DFT (r2SCAN) run on Ba3WSe6 (Fm-3m) finished: density = 5.388 g/cm³, average nearest-neighbor distance = 2.820 Å, a = 10.97 Å, average first-shell bond length around the Se site = 2.490 Å
HSE06@PBE run on MgZn₂O₃ (Cmc2₁, #36), biaxially strained by +3% in the (001) plane finished: calculated min. direct gap = 3.048 eV; vs experiment: MgZn2O3 (alloy, P63mc): band gap 3.99 eV (film, optical transmission)